Simulation summary

r²SCAN+rVV10 run on PbAl2S4 (space group Cccm) finished: density = 4.03 g/cm^3, energy relative to competing phases = 13 meV per atom, E_coh = 4.39 eV atom⁻¹; vs experiment: PbAl2S4 (tetragonal): density = 4.05 g/cm³ (X-ray density)
r2SCAN run on orthorhombic CaPtAl₂ (space group No. 63) finished: total magnetic moment per atom = 0.00 Bohr magnetons per atom
r²SCAN+U run on monoclinic Cs₂Co₂O₅ (space group No. 4) finished: maximum magnetic moment on an individual atom = 2.80 μB, saturation magnetisation μ_0M_s = 0.00 T, ferromagnetic stabilization energy relative to the lowest competing magnetic order = -404.3 meV per magnetic atom
r2SCAN run on tetragonal CaCdSiS₄ (space group No. 82) finished: density = 2.73 g/cm^3, energy relative to competing phases = 79 meV per atom, E_coh = 4.01 eV atom⁻¹
r²SCANh run on Ca2SnS4 (space group Pnma) finished: total magnetic moment per atom = 0.00 Bohr magnetons per atom
r2SCAN run on tetragonal ordered Mg₀.₅Hg₀.₅S (space group No. 122) finished: enthalpy of formation = -0.93 eV atom⁻¹
r²SCAN+U run on monoclinic FeO (space group No. 12) finished: maximum magnetic moment on an individual atom = 3.34 μB, saturation magnetisation μ_0M_s = 0.00 T, ferromagnetic stabilization energy relative to the lowest competing magnetic order = -56 meV per magnetic atom; vs experiment: FeO (Fm-3m): ordered moment = 4.03 μB (for Fe, for the composition Fe₀.₉₉O, at 8 K, by neutron diffraction, on a powder)
r²SCAN+U run on Ba4MnTaO8 (space group Cmmm) finished: average volume per atom = 15.9 Å³ per atom
r²SCAN+rVV10 run on CsAgTe2 (space group P4/nmm) finished: density = 5.82 g/cm^3, energy relative to competing phases = 29 meV per atom, E_coh = 2.82 eV atom⁻¹, D(EF) = 0.42 per eV per atom
r2SCAN run on monoclinic Nb₂Mo₂O₁₁ (space group No. 5) finished: enthalpy of formation = -2.45 eV atom⁻¹
r2SCAN run on rhombohedral Ca₂MgNi₇B₂ (space group No. 160) finished: density = 5.86 g/cm^3, energy relative to competing phases = 0 meV per atom, E_coh = 4.55 eV atom⁻¹, D(EF) = 0.28 per eV per atom
r2SCAN run on YHfSbO6 (space group P312) finished: density = 6.77 g/cm^3, energy relative to competing phases = 74 meV per atom, E_coh = 6.29 eV atom⁻¹
PBEsol+DMFT at 600 K, paramagnetic run on rhombohedral SrBiCrTcO₆ (space group No. 146), double counting: following, kelvin: 600 finished: band gap of the paramagnetic state from DMFT = 1.9 eV, largest long-lived local moment along one axis in paramagnetic DMFT = 2.9 μB, largest unscreened (instantaneous) local moment along one axis within DMFT = 3.04 μB
r²SCAN+rVV10 run on Sr2NHF2 (space group P3m1) finished: total magnetic moment per atom = 0.00 Bohr magnetons per atom
G₀W₀@r²SCAN run on rhombohedral Cs₂Ti₂O₅ (space group No. 155) finished: calculated Eg,dir − Eg (G0W0, no excitonic effects) = 0.06 eV
r²SCAN+rVV10 run on orthorhombic B₈O₁₁Cl₂ (space group No. 36) finished: total magnetic moment per atom = 0.00 Bohr magnetons per atom
r2SCAN run on hexagonal ZrCo₃B₂ (space group No. 191) finished: density = 7.90 g/cm^3, energy relative to competing phases = 57 meV per atom, E_coh = 5.85 eV atom⁻¹, D(EF) = 0.49 per eV per atom
r²SCAN+rVV10 run on triclinic V₂OF₅ (space group No. 1) (remark: the magnetic order is undecided) finished: total magnetic moment per atom = 0.00 Bohr magnetons per atom
the learned potential PET-MAD, at its own relaxed structure and not DFT's run on orthorhombic Ta₇WBTe (space group No. 63) finished: volume V after geometry optimisation with a machine-learned force field = 17.54 Å³ per atom, MLIP formation energy (MLIP-relaxed structures) = -0.223 eV atom⁻¹, MLIP energy above competing phases (MLIP-relaxed structures) = 67 meV per atom
r²SCAN+rVV10 run on orthorhombic Ga(OH)F₂ (space group No. 46) finished: total magnetic moment per atom = 0.00 Bohr magnetons per atom
r2SCAN run on Rb2CaH4 (space group I4/mmm) finished: density = 2.41 g/cm^3, energy relative to competing phases = 4 meV per atom, E_coh = 2.28 eV atom⁻¹
HSEsol run on AgI (space group F-43m) finished: calculated direct band gap = 2.35 eV, density = 5.69 g/cm^3; vs experiment: band gap = 2.8 eV (zincblende), density = 5.69 g/cm³ (miersite, cubic, 298 K, X-ray cell volume)
HSEsol run on tetragonal Zn₂GeTe₄ (space group No. 82) finished: average volume per atom = 29.1 Å³ per atom
r2SCAN run on tetragonal Co₂Pd₂Pt (space group No. 92) finished: average volume per atom = 13.6 Å³ per atom
HSE06 run on Tl2Ag2HfTe4 (space group C222) finished: calculated direct band gap = 1.95 eV
PBEsol, at 300 K with vibrations run on orthorhombic CaHfO3 (space group Pnma) finished: vibrationally corrected PBEsol equilibrium volume at 300 K = 12.70 Å³ per atom
HSE06 run on Rb2KAlF6 (space group I-4) finished: total magnetic moment per atom = 0.00 Bohr magnetons per atom
HSE06 run on rhombohedral MgAl₂O(BO₃)₂ (space group No. 167) finished: ε(0) = 5.0
r²SCAN+U with independent particles and HSE06's gap run on CsFeO2 (space group Fd-3m), gap: HSE06, wavelength: 589, thickness: 500 finished: IPA optical dielectric constant = 3.49
an optimally tuned hybrid (PBE-based, with a spin-orbit correction) run on cubic Hg₃C₂H₂ (space group No. 199) finished: min. direct gap minus Eg (optimally tuned hybrid DFT) = 0.00 eV
r²SCAN+rVV10 run on Lu5Au2Te2 (space group Cmce) finished: density = 11.23 g/cm^3, energy relative to competing phases = -38 meV per atom, E_coh = 5.03 eV atom⁻¹, D(EF) = 0.76 per eV per atom
r2SCAN run on CuSO4 (space group P21/m) finished: enthalpy of formation = -1.21 eV atom⁻¹; vs experiment: CuSO4 (chalcocyanite, Pnma): formation enthalpy = -771.4 kJ/mol, or -1.333 eV/atom (298.15 K)